When the (02-21) surface of Pt2SbP7F24 (R3m) is calculated with r2SCAN+rVV10, the surface formation energy is 0.13 J/m^2.

When ScCoRhIn (F-43m) is calculated with r2SCAN, the cell volume per atom is 16.0 Å3/atom.

We ran r2SCAN+rVV10 on the (001) surface of monoclinic ZnCdAgTe3 (C2/m) and found that its surface formation energy is 0.26 J/m^2.

We ran r2SCAN+rVV10 on trigonal Y2Ca2Te5 (P-3m1) and found that its net spin moment is 0.00 Bohr magnetons per atom.

We ran r2SCAN on the (10-10) surface of 6H-barium metagermanate and found that its surface formation energy is 0.86 J/m^2.

We ran r2SCAN on the (001) surface of tetragonal OsSc2Ra (P4/nmm) and found that its surface formation energy is 0.27 J/m^2.

We ran HSE06 on orthorhombic HfCuCsSe3 (Cmcm) (elements: metals) and found that its energy cost of the most favourable interchange of two atoms of different species is 1.87 eV.

When tetragonal dibarium ferrite (Ba2Fe2O5) (P4/mmm) is calculated with HSE06, the maximum on-site magnetic moment is 3.77 μ_B, the net magnetization is 0.00 T and the min(E_non-FM) − E_FM is -270 meV per magnetic atom. Experimentally, BaFeO2.5 (monoclinic vacancy-ordered perovskite, P21/c) has an ordered moment of 4.2 μB (for Fe, 300 K, neutron powder diffraction).

We ran r2SCAN, with the LDA for the positron on cubic Cu2Yb (Fd-3m) and found that its positron lifetime in the defect-free lattice is 131 ps.

When orthorhombic GeS (Pnma) is calculated with the study of doping limits (r2SCAN+rVV10, against HSE06's band edges), the p-type doping limit above the VBM is -0.28 eV and the n-type Fermi-level pinning position below the conduction band edge is 0.64 eV.

We ran r2SCAN+rVV10 on triclinic TcBe8Hg30PbSe40 (P1) and found that its bulk elastic modulus is 51 GPa.

We ran r2SCAN on triclinic AuCuGdGe24Si32P5 (P1) and found that its enthalpy of formation is 0.01 eV/atom.